1. LiLa2AuO2Se2 [P-4m2]: PBEsol elastic modulus C13 52.29 GPa, elastic modulus C33 88.39 GPa, elastic modulus C44 27.85 GPa, Poisson's ratio ν_H in the Hill approximation 0.302, longitudinal acoustic velocity (polycrystalline average) 4.011 km s⁻¹, polycrystalline shear wave velocity 2.136 km s⁻¹
2. HfZr2SnC4 [P3m1]: PBEsol elastic modulus C13 113.0 GPa, elastic modulus C33 204.9 GPa, elastic modulus C44 41.75 GPa, Poisson's ratio ν_H in the Hill approximation 0.357, longitudinal acoustic velocity (polycrystalline average) 5.563 km s⁻¹, polycrystalline shear wave velocity 2.622 km s⁻¹
3. In5P4Sb [I-4]: PBEsol elastic modulus C13 47.97 GPa, elastic modulus C33 86.88 GPa, elastic modulus C44 39.04 GPa, Poisson's ratio ν_H in the Hill approximation 0.292, Vickers hardness (empirical model) 4.443 GPa, longitudinal acoustic velocity (polycrystalline average) 4.452 km s⁻¹
4. Zn-Ag-Cu compound ZnAgCu [P3m1]: PBEsol elastic modulus C13 88.55 GPa, elastic modulus C33 210.3 GPa, elastic modulus C44 35.80 GPa, unscreened plasma energy averaged over polarisation directions 8.646 eV, ħω_p,ab 8.399 eV, ω_p ∥ c 9.119 eV
5. SrAl2C2 (strontium aluminum carbide) [P-3m1]: PBEsol elastic modulus C13 48.64 GPa, elastic modulus C33 256.7 GPa, elastic modulus C44 100.9 GPa, Poisson's ratio ν_H in the Hill approximation 0.164, longitudinal acoustic velocity (polycrystalline average) 8.142 km s⁻¹, polycrystalline shear wave velocity 5.162 km s⁻¹
6. Ag-Sc-Sn compound Ag2ScSn [P4/mmm]: SOGGA elastic modulus C13 75.62 GPa, elastic modulus C33 129.8 GPa, elastic modulus C44 44.57 GPa, Poisson's ratio ν_H in the Hill approximation 0.324, longitudinal acoustic velocity (polycrystalline average) 4.232 km s⁻¹, polycrystalline shear wave velocity 2.159 km s⁻¹
7. YLuV2O8 (yttrium lutetium vanadium oxide) [I-4]: r2SCAN elastic modulus C13 105.9 GPa, elastic modulus C33 230.4 GPa, elastic modulus C44 61.69 GPa, Poisson's ratio ν_H in the Hill approximation 0.319, longitudinal acoustic velocity (polycrystalline average) 6.483 km s⁻¹, polycrystalline shear wave velocity 3.340 km s⁻¹
8. Ba-Pd-Hg-Ga compound BaPdHgGa [R3m]: HSE06 elastic modulus C13 33.89 GPa, elastic modulus C33 61.15 GPa, elastic modulus C44 14.14 GPa, Poisson's ratio ν_H in the Hill approximation 0.349, longitudinal acoustic velocity (polycrystalline average) 2.949 km s⁻¹, polycrystalline shear wave velocity 1.420 km s⁻¹
9. ordered GaP0.2As0.8 [R3m]: PBEsol elastic modulus C13 33.96 GPa, elastic modulus C33 149.1 GPa, elastic modulus C44 39.93 GPa, Poisson's ratio ν_H in the Hill approximation 0.242, Vickers hardness (empirical model) 6.801 GPa, longitudinal acoustic velocity (polycrystalline average) 5.092 km s⁻¹
10. LiAlSe2 [R-3m]: BEEF-vdW elastic modulus C13 17.74 GPa, elastic modulus C33 85.80 GPa, elastic modulus C44 25.97 GPa, Poisson's ratio ν_H in the Hill approximation 0.213, longitudinal acoustic velocity (polycrystalline average) 4.899 km s⁻¹, polycrystalline shear wave velocity 2.959 km s⁻¹
11. MgAu2Al [P4/mmm]: HSE06 elastic modulus C13 101.6 GPa, elastic modulus C33 129.1 GPa, elastic modulus C44 53.67 GPa, Poisson's ratio ν_H in the Hill approximation 0.368, longitudinal acoustic velocity (polycrystalline average) 3.738 km s⁻¹, polycrystalline shear wave velocity 1.706 km s⁻¹
12. Hf-Zr-Zn-In compound HfZrZnIn [P4mm]: HSE03 elastic modulus C13 89.25 GPa, elastic modulus C33 130.2 GPa, elastic modulus C44 70.34 GPa, Poisson's ratio ν_H in the Hill approximation 0.328, longitudinal acoustic velocity (polycrystalline average) 4.101 km s⁻¹, polycrystalline shear wave velocity 2.075 km s⁻¹
13. AsSeBr [P63mc]: rev-vdW-DF2 elastic modulus C13 11.35 GPa, elastic modulus C33 31.19 GPa, elastic modulus C44 9.52 GPa, Poisson's ratio ν_H in the Hill approximation 0.259
14. Ag2CuVTe4 (silver copper vanadium telluride) [P-42m]: PBEsol elastic modulus C13 15.60 GPa, elastic modulus C33 47.97 GPa, elastic modulus C44 11.05 GPa, Poisson's ratio ν_H in the Hill approximation 0.299, longitudinal acoustic velocity (polycrystalline average) 2.579 km s⁻¹, polycrystalline shear wave velocity 1.380 km s⁻¹
15. CdInPSe [R3m]: PBEsol elastic modulus C13 37.86 GPa, elastic modulus C33 104.9 GPa, elastic modulus C44 19.59 GPa, Poisson's ratio ν_H in the Hill approximation 0.326, longitudinal acoustic velocity (polycrystalline average) 4.143 km s⁻¹, polycrystalline shear wave velocity 2.106 km s⁻¹
16. SnSbAsO6 [P312]: SOGGA elastic modulus C13 66.35 GPa, elastic modulus C33 117.6 GPa, elastic modulus C44 37.98 GPa, Poisson's ratio ν_H in the Hill approximation 0.317, longitudinal acoustic velocity (polycrystalline average) 5.568 km s⁻¹, polycrystalline shear wave velocity 2.881 km s⁻¹
17. Ta-Pd compound TaPd [P4/mmm]: HSE06 elastic modulus C13 151.6 GPa, elastic modulus C33 363.4 GPa, elastic modulus C44 120.5 GPa, Poisson's ratio ν_H in the Hill approximation 0.347, longitudinal acoustic velocity (polycrystalline average) 4.655 km s⁻¹, polycrystalline shear wave velocity 2.252 km s⁻¹
18. Rb2NaTeH [P4/mmm]: PBEsol elastic modulus C13 11.88 GPa, elastic modulus C33 30.62 GPa, elastic modulus C44 15.70 GPa, Poisson's ratio ν_H in the Hill approximation 0.249, longitudinal acoustic velocity (polycrystalline average) 2.964 km s⁻¹, polycrystalline shear wave velocity 1.715 km s⁻¹
19. V-Co compound V2Co3 [I4/mmm]: PBEsol elastic modulus C13 182.4 GPa, elastic modulus C33 375.8 GPa, elastic modulus C44 114.6 GPa, highest spin moment of any atom 1.125 Bohr magnetons, Poisson's ratio ν_H in the Hill approximation 0.336, longitudinal acoustic velocity (polycrystalline average) 6.530 km s⁻¹
20. HfZrRh2As2 [P-4m2]: BEEF-vdW elastic modulus C13 117.9 GPa, elastic modulus C33 196.0 GPa, elastic modulus C44 65.32 GPa, Poisson's ratio ν_H in the Hill approximation 0.335, longitudinal acoustic velocity (polycrystalline average) 4.859 km s⁻¹, polycrystalline shear wave velocity 2.418 km s⁻¹
21. YInCO [P63mc]: HSE06 elastic modulus C13 82.32 GPa, elastic modulus C33 231.5 GPa, elastic modulus C44 61.89 GPa, Poisson's ratio ν_H in the Hill approximation 0.264, longitudinal acoustic velocity (polycrystalline average) 6.249 km s⁻¹, polycrystalline shear wave velocity 3.538 km s⁻¹
22. Mn2SiMoC4 [P3m1]: PBEsol elastic modulus C13 162.4 GPa, elastic modulus C33 380.5 GPa, elastic modulus C44 33.80 GPa, highest spin moment of any atom 1.775 Bohr magnetons, Poisson's ratio ν_H in the Hill approximation 0.371, longitudinal acoustic velocity (polycrystalline average) 7.264 km s⁻¹
23. Sc3InO6 [P-3m1]: PBEsol elastic modulus C13 101.2 GPa, elastic modulus C33 246.5 GPa, elastic modulus C44 70.59 GPa, Poisson's ratio ν_H in the Hill approximation 0.332, longitudinal acoustic velocity (polycrystalline average) 7.427 km s⁻¹, polycrystalline shear wave velocity 3.727 km s⁻¹
24. PdInO2 [R-3m]: PBEsol elastic modulus C13 111.8 GPa, elastic modulus C33 409.9 GPa, elastic modulus C44 26.76 GPa, unscreened plasma energy averaged over polarisation directions 3.390 eV, ħω_p,ab 4.107 eV, ω_p ∥ c 0.867 eV
25. Ca-Pd-Sn compound CaPd2Sn [R-3m]: HSE06 elastic modulus C13 22.69 GPa, elastic modulus C33 41.88 GPa, elastic modulus C44 22.29 GPa, Poisson's ratio ν_H in the Hill approximation 0.256, longitudinal acoustic velocity (polycrystalline average) 3.590 km s⁻¹, polycrystalline shear wave velocity 2.056 km s⁻¹
26. HfPdGe2 (hafnium palladium germanide) [P4/mmm]: PBEsol elastic modulus C13 115.2 GPa, elastic modulus C33 195.1 GPa, elastic modulus C44 35.89 GPa, unscreened plasma energy averaged over polarisation directions 6.170 eV, ħω_p,ab 5.629 eV, ω_p ∥ c 7.131 eV
27. Ag-Pt compound Ag3Pt [I4/mmm]: PBEsol elastic modulus C13 139.9 GPa, elastic modulus C33 181.3 GPa, elastic modulus C44 69.23 GPa, unscreened plasma energy averaged over polarisation directions 6.553 eV, ħω_p,ab 6.482 eV, ω_p ∥ c 6.694 eV
28. hcp Ti: PBEsol elastic modulus C13 82.49 GPa, elastic modulus C33 198.4 GPa, elastic modulus C44 41.34 GPa, Poisson's ratio ν_H in the Hill approximation 0.333, longitudinal acoustic velocity (polycrystalline average) 6.112 km s⁻¹, polycrystalline shear wave velocity 3.057 km s⁻¹ [expt.: C13 = 69 GPa (hcp, single crystal, 298 K), C33 = 180.7 GPa (single crystal, 300 K), C44 = 46.7 GPa (hcp, single crystal, 298 K), Poisson's ratio = 0.33 (hcp), longitudinal speed of sound = 6070 m/s (298 K), transverse speed of sound = 3182 m/s (293 K)]
29. Zr2C (zirconium carbide) [R-3m]: PBEsol elastic modulus C13 63.29 GPa, elastic modulus C33 207.1 GPa, elastic modulus C44 46.20 GPa, Poisson's ratio ν_H in the Hill approximation 0.262, longitudinal acoustic velocity (polycrystalline average) 5.880 km s⁻¹, polycrystalline shear wave velocity 3.337 km s⁻¹
30. LaPd2Si (lanthanum palladium silicide) [R-3m]: HSE06 elastic modulus C13 79.45 GPa, elastic modulus C33 129.7 GPa, elastic modulus C44 13.66 GPa, Poisson's ratio ν_H in the Hill approximation 0.394, longitudinal acoustic velocity (polycrystalline average) 4.144 km s⁻¹, polycrystalline shear wave velocity 1.732 km s⁻¹
31. SrGaAlS4 (strontium gallium aluminum sulfide) [P4/nbm]: PBEsol elastic modulus C13 18.36 GPa, elastic modulus C33 115.9 GPa, elastic modulus C44 21.48 GPa, Poisson's ratio ν_H in the Hill approximation 0.245, longitudinal acoustic velocity (polycrystalline average) 4.665 km s⁻¹, polycrystalline shear wave velocity 2.713 km s⁻¹
32. Ti-Pd-Cu compound TiPdCu [I4mm]: PBEsol elastic modulus C13 125.5 GPa, elastic modulus C33 312.9 GPa, elastic modulus C44 82.00 GPa, unscreened plasma energy averaged over polarisation directions 3.600 eV, ħω_p,ab 3.803 eV, ω_p ∥ c 3.157 eV